PBEsol predicts that Cu₇AgO₄ [C2/m, no. 12] (+4.5% equibiaxial strain in (001)) has a lattice parameter a of 6.637 angstrom, a lattice parameter b of 6.013 angstrom, a length of lattice vector c of 8.049 angstrom, a ρ of 6.436 g cm⁻³, a mean nearest-neighbour (NN) spacing of 1.860 angstrom and a shortest bond length from O to its first coordination sphere of 1.820 angstrom.
PBEsol gives CoIr₃ [Cmmm, no. 65] a lattice parameter a of 5.308 angstrom, a lattice parameter b of 7.488 angstrom, a length of lattice vector c of 2.677 angstrom, a ρ of 19.84 g cm⁻³, a mean nearest-neighbour (NN) spacing of 2.654 angstrom and a shortest bond length from Co to its first coordination sphere of 2.654 angstrom.
PBEsol gives AlRu₂Ti [P4/mmm, no. 123] a lattice parameter a of 3.019 angstrom, a length of lattice vector c of 5.997 angstrom, a ρ of 8.413 g cm⁻³, a mean nearest-neighbour (NN) spacing of 2.605 angstrom, a shortest bond length from Ti to its first coordination sphere of 2.617 angstrom and a maximum first-shell bond length around titanium of 2.617 angstrom.
PBEsol gives InScO3 [R32] a lattice parameter a of 5.408 angstrom, a length of lattice vector c of 14.47 angstrom, a ρ of 5.649 g cm⁻³, a mean nearest-neighbour (NN) spacing of 2.096 angstrom, a shortest bond length from In to its first coordination sphere of 2.123 angstrom and a maximum first-shell bond length around indium of 2.269 angstrom.
Experiment gives unstrained Ta2N (Mo2C type, pseudohexagonal, P-3m1) a = 3.048, c = 4.918 Å. Experiment gives unstrained Ta2N (hexagonal) a density of 15.8 g/cm³. PBEsol gives ditantalum nitride [P3̄m1, no. 164] (-2.4% uniaxial strain parallel to [0001]) a lattice parameter a of 3.110 angstrom, a length of lattice vector c of 4.705 angstrom, a ρ of 15.83 g cm⁻³, a mean nearest-neighbour (NN) spacing of 2.152 angstrom, a shortest bond length from Ta to its first coordination sphere of 2.152 angstrom and a maximum first-shell bond length around tantalum of 2.152 angstrom.
When CuInSe2 (I-42d) is measured, a = 5.785, c = 11.596 Å (diffraction) and the density is 5.77 g/cm³ (chalcopyrite). r2SCAN predicts that chalcopyrite copper indium diselenide [I4̄2d, no. 122] has a lattice parameter a of 5.804 angstrom, a length of lattice vector c of 11.67 angstrom, a ρ of 5.680 g cm⁻³, a mean nearest-neighbour (NN) spacing of 2.473 angstrom and a shortest Cu–X distance (X any atom) of 2.423 angstrom.
Experiment gives unstrained CsAu (CsCl type, Pm-3m) a density of 7.065 g/cm³. Experiment gives unstrained CsAu (Pm-3m) a = 4.258 Å (293 K, diffraction). LDA gives cesium auride [Pm3̄m, no. 221] (-1.5% uniaxial strain parallel to [111]) a lattice parameter a of 4.045 angstrom, a ρ of 8.279 g cm⁻³, a mean nearest-neighbour (NN) spacing of 3.460 angstrom, a shortest bond length from Au to its first coordination sphere of 3.460 angstrom, a maximum first-shell bond length around gold of 3.517 angstrom and an average transverse strain of 0.326 %.
r²SCAN+D3(BJ) gives ZnSn₅O₆ [Pmm2, no. 25] (-1% uniaxial strain parallel to [010]) a lattice parameter a of 3.827 angstrom, a lattice parameter b of 11.31 angstrom, a length of lattice vector c of 4.745 angstrom, a ρ of 6.102 g cm⁻³, a mean nearest-neighbour (NN) spacing of 2.132 angstrom and a shortest bond length from Zn to its first coordination sphere of 1.987 angstrom.
PBEsol gives MnPtAs [F-43m] (no spin) a lattice parameter a of 5.789 angstrom, a ρ of 11.12 g cm⁻³ and a mean nearest-neighbour (NN) spacing of 2.507 angstrom.
PBE predicts that VIrS4 [P21/c] (at 5 GPa) has a lattice parameter a of 5.713 angstrom, a lattice parameter b of 5.660 angstrom, a length of lattice vector c of 5.670 angstrom, a ρ of 6.729 g cm⁻³, a mean nearest-neighbour (NN) spacing of 2.348 angstrom and an average distance from the Ir site to its 6 nearest neighbors of 2.367 angstrom.
PBEsol gives YP₂ [P6/mmm, no. 191] a lattice parameter a of 4.120 angstrom, a length of lattice vector c of 3.693 angstrom, a ρ of 4.614 g cm⁻³ and a mean nearest-neighbour (NN) spacing of 2.590 angstrom.
PBEsol gives 2H-AlAuO₂ (-0.5% equibiaxial strain in (0001)) a lattice parameter a of 2.892 angstrom, a ρ of 9.540 g cm⁻³, a mean nearest-neighbour (NN) spacing of 1.973 angstrom, a shortest bond length from Al to its first coordination sphere of 1.923 angstrom, a maximum first-shell bond length around aluminum of 1.923 angstrom and an ε_⊥ (normal to the (0001) plane) of 0.210 %.
PBEsol predicts that Y₂Se₂HI [Pmm2, no. 25] (+1.5% equibiaxial strain in (010)) has a lattice parameter a of 3.819 angstrom, a lattice parameter b of 3.858 angstrom, a length of lattice vector c of 9.719 angstrom, a ρ of 5.376 g cm⁻³, a mean nearest-neighbour (NN) spacing of 2.548 angstrom and a shortest bond length from I to its first coordination sphere of 2.988 angstrom.
rev-vdW-DF2 predicts that Mn2P2S3Se3 [Cm] has a lattice parameter a of 6.164 angstrom, a lattice parameter b of 10.69 angstrom, a length of lattice vector c of 6.878 angstrom, a ρ of 3.880 g cm⁻³, a mean nearest-neighbour (NN) spacing of 2.203 angstrom and a cell angle beta (conventional cell) of 107.5 deg.
PBEsol predicts that LiOs2AgO6 [R32] has a lattice parameter a of 5.284 angstrom, a length of lattice vector c of 13.09 angstrom, a ρ of 9.304 g cm⁻³ and a mean nearest-neighbour (NN) spacing of 1.980 angstrom.
PBEsol predicts that MoNbN₂ [P3̄m1, no. 164] has a lattice parameter a of 2.864 angstrom, a length of lattice vector c of 5.710 angstrom, a ρ of 8.881 g cm⁻³, a mean nearest-neighbour (NN) spacing of 2.176 angstrom, a shortest bond length from Mo to its first coordination sphere of 2.167 angstrom and a maximum first-shell bond length around molybdenum of 2.167 angstrom.
PBE predicts that lanthanum lutetium oxide [C2/m, no. 12] has a lattice parameter a of 13.51 angstrom, a lattice parameter b of 3.709 angstrom, a length of lattice vector c of 6.602 angstrom, a ρ of 8.241 g cm⁻³, a mean nearest-neighbour (NN) spacing of 2.236 angstrom and a cell angle beta (conventional cell) of 118.2 deg.
PBE gives Si₆GeSn₅ [P3m1, no. 156] (-3% equibiaxial strain in (0001)) a lattice parameter a of 4.089 angstrom, a length of lattice vector c of 21.15 angstrom, a ρ of 4.525 g cm⁻³, a mean nearest-neighbour (NN) spacing of 2.474 angstrom, a shortest bond length from Sn to its first coordination sphere of 2.554 angstrom and a maximum first-shell bond length around tin of 2.851 angstrom.
In experiments on unstrained SiC (27R, R3m), a = 3.073, c = 67.86 Å and the density is 3.21 g/cm³. r2SCAN gives 27R-silicon carbide (+3% equibiaxial strain in (0001)) a lattice parameter a of 3.169 angstrom, a length of lattice vector c of 67.66 angstrom, a ρ of 3.054 g cm⁻³, a mean nearest-neighbour (NN) spacing of 1.895 angstrom, a shortest bond length from C to its first coordination sphere of 1.892 angstrom and a maximum first-shell bond length around carbon of 1.931 angstrom.
PBE gives ordered Hf₀.₅Zr₀.₅C [R3̄m, no. 166] (+2% equibiaxial strain in (0001)) a lattice parameter a of 3.375 angstrom, a length of lattice vector c of 32.08 angstrom, a ρ of 9.246 g cm⁻³, a mean nearest-neighbour (NN) spacing of 2.360 angstrom, a shortest bond length from Zr to its first coordination sphere of 2.370 angstrom and a maximum first-shell bond length around zirconium of 2.374 angstrom.
When BaGeO3 (hexagonal) is measured, the density is 4.73 g/cm³. r2SCAN predicts that cubic perovskite barium germanate (relaxed from Pm-3m) has a lattice parameter a of 3.921 angstrom, a ρ of 7.108 g cm⁻³, a mean nearest-neighbour (NN) spacing of 2.123 angstrom and a shortest Ba–X distance (X any atom) of 2.772 angstrom.
r²SCAN+D3(BJ) gives Ti₂ZrHfSe₈ [P3m1, no. 156] (-1% equibiaxial strain in (0001)) a lattice parameter a of 3.627 angstrom, a length of lattice vector c of 24.46 angstrom, a ρ of 5.942 g cm⁻³, a mean nearest-neighbour (NN) spacing of 2.607 angstrom, a shortest bond length from Ti to its first coordination sphere of 2.567 angstrom and a maximum first-shell bond length around titanium of 2.567 angstrom.
PBE+D3(BJ) gives ordered W₀.₅Mo₀.₅S₂ [Pmma, no. 51] (P = 2 GPa) a lattice parameter a of 11.84 angstrom, a lattice parameter b of 3.136 angstrom, a length of lattice vector c of 5.431 angstrom, a ρ of 6.722 g cm⁻³ and a mean nearest-neighbour (NN) spacing of 2.396 angstrom.
In the lab, LiGaS2 (Pna21) shows a density of 2.94 g/cm³ (calculated X-ray density). PBE predicts that lithium gallium sulfide [R3m, no. 160] has a lattice parameter a of 3.824 angstrom, a length of lattice vector c of 19.45 angstrom, a ρ of 2.847 g cm⁻³ and a mean nearest-neighbour (NN) spacing of 2.269 angstrom.